Within LDA (VWN), Ru₂CuNi (Pmmm, orthorhombic) (+3% (001) biaxial strain) is found to have a density of states within about 0.2 eV of the Fermi level of 1.094 states/eV per atom and a mean Fermi velocity of 3.459 10⁵ m/s.
Within DFT (LDA), GeSi₂O₆ (C222, orthorhombic) is found to have a volume of 14.4 Å³/atom.
Within PBE+D3+SOC, PbFCl-type SrFBr (under +3.6% shear between [001] and [110]) is found to have a calculated smallest direct gap of 4.981 eV.
Within PET-OMAD-S+D3(BJ) (machine-learned potential), AsSbSeTe2 (P21/m) is found to have a shear modulus (Hill average) of 21.85 GPa, a Young's modulus (Hill average) of 57.46 GPa, a Poisson's ratio (Hill average) of 0.315, a longitudinal speed of sound in a polycrystal of 3.453 km/s, a transverse speed of sound in a polycrystal of 1.796 km/s and an elastic Debye temperature of 201.9 K.
Ti₄Nb₂C₃N₃ (Pm, monoclinic) (ε_biax = +1.6% in the (001) plane, all other strains zero) was studied in DFT-r2SCAN, where its mean distance to the nearest neighbour equals 2.168 Å, its shortest distance from C to its first shell of neighbours equals 2.138 Å and its longest distance from C to its first shell of neighbours equals 2.212 Å.
EuCa (P4/mmm, tetragonal) was studied in SevenNet-0 (machine-learned potential) (remark: not the ground state), where its formation energy equals -0.01 eV/atom.
LiPTeO6 (Imma) was studied in r2SCAN+D3(BJ)-ATM (remark: doubtful), where its hole mass (harmonic mean over directions) equals 2.090 m_e.
TaSbO5 (Pm) was studied in DFT-PBEsol, where its density equals 6.607 g/cm³, its mean distance to the nearest neighbour equals 1.919 Å, its lattice constant a equals 3.861 Å, its lattice constant b equals 3.827 Å, its lattice constant c equals 6.752 Å and its β of the conventional cell equals 105.4 °.
Al3PAs2 (P3m1) was studied in r2SCAN+D3(BJ), where its calculated smallest direct gap equals 2.479 eV.
Within DFT-r2SCAN, HfTiZr₂O₈ (P4̄2m, tetragonal) (-3% axial strain along [001] at fixed cross-section) is found to have a calculated band gap of 3.89 eV.
Hf₂Ge₂PI (P4mm, tetragonal) was studied in DFT-PBE, where its formation energy equals -0.53 eV/atom.
CuPt-ordered InGaAs2 (R3m) (+2% biaxial strain in the (0001) plane, other dimensions held) was studied in DFT-PBEsol, where its mean distance to the nearest neighbour equals 2.528 Å, its shortest distance from Ga to its first shell of neighbours equals 2.465 Å and its longest distance from Ga to its first shell of neighbours equals 2.559 Å.
Within MACE-MPA-0 (machine-learned potential), Ga8P2As3Sb3 (P3m1) (remark: without LO-TO splitting) is found to have a highest zone-center phonon of 351 cm-1.
Ga6P5As (C222) was studied in GFN1-xTB (tight binding) (remark: without LO-TO splitting), where its highest zone-center phonon equals 333 cm-1.
Within WC, zinc-blende Si₀.₅Sn₀.₅ is found to have a volume of 26.9 Å³/atom.
Within DFT-PBEsol, ordered In₀.₅Al₀.₅N (P3m1, trigonal) (uniaxial strain ε = -4.5% along [0001]) (remark: doubtful) is found to have a mean electronic relative permittivity of 6.053.
AuAl₃ (Fm3̄m, cubic) (lattice fixed to that of AuGa₃) was studied in DFT-r2SCAN, where its mean Fermi velocity equals 10.65 10⁵ m/s.
WMoCo6 (P-6m2) was studied in DFT-PBEsol, where its density of states within about 0.2 eV of the Fermi level equals 0.779 states/eV per atom, its spin polarisation near the Fermi level equals -5.98 % and its largest spin moment on one atom equals 0.308 μB.
RuCu₃ (P6̄m2, hexagonal) was studied in DFT-r2SCAN (remark: doubtful: it includes the strain energy of another functional's geometry), where its formation energy equals 0.18 eV/atom.
Within RPBE, ordered Mg₀.₂Cd₀.₈O (I4̄, tetragonal) is found to have a calculated smallest direct gap of 0.411 eV.
Within DFT (LDA), SnHg₂Se₂Te (P3m1, trigonal) is found to have a density of states within about 0.2 eV of the Fermi level of 0.242 states/eV per atom.
Within PET-OMat-S (machine-learned potential), ordered Sn₀.₀₆₂₅Si₀.₄₃₇₅Ge₀.₅ (Pm, monoclinic) (-2% (100) biaxial strain) is found to have an energy relative to the unstrained cell of 8.641 meV/atom and a mean in-plane stress, positive in tension of -3.021 GPa.
Within DFT-PBEsol, BaCd₂Sb₂ (Cmc2₁, orthorhombic) (lattice fixed to that of BaCa₂Sb₂) is found to have a calculated band gap of 0.00 eV.
Within DFT-r2SCAN, WMo3N4 (P-3m1) (-2.25% uniaxial strain along [0001]) (remark: doubtful) is found to have an energy relative to the unstrained cell of 11.23 meV/atom.
Within GW (G0W0@PBE), LaAlO₃ (lanthanum aluminium oxide) (P3m1, trigonal) is found to have a calculated smallest direct gap of 4.054 eV. Measurements on LaAlO3 (R-3c) find a band gap of 5.6 eV (single crystal, optical measurement).
Si₃C (R3m, rhombohedral) was studied in GFN1-xTB (tight binding), where its density of states at the Fermi level equals 0.101 states/eV per atom.
Within r2SCAN+D3(BJ), K₄Ga₄SSe₇ (P3m1, trigonal) is found to have a volume of 29.4 Å³/atom.
Within PET-OMat-S (machine-learned potential), ZnMnSSe (R3m) (remark: not the ground state) is found to have a volume of 18.4 Å³/atom.
Within DFT (LDA), VW₂N₃ (R32, rhombohedral) (R32 ordering, 42% unlike pairs) is found to have a density of 13.68 g/cm³, a mean distance to the nearest neighbour of 2.104 Å, a lattice constant a of 4.843 Å and a lattice constant c of 16.52 Å.
Within revPBE, GaAlCO (P3m1) (+3.6% uniaxial strain along [0001]) is found to have a lowest optical phonon at the zone centre (negative if imaginary) of 141.8 cm⁻¹.
ReSTe (R3m) was studied in DFT (LDA), where its bulk modulus equals 65 GPa.
Within DFT-r2SCAN, Hf6BSnSi (P-6) is found to have a density of states within about 0.2 eV of the Fermi level of 0.426 states/eV per atom.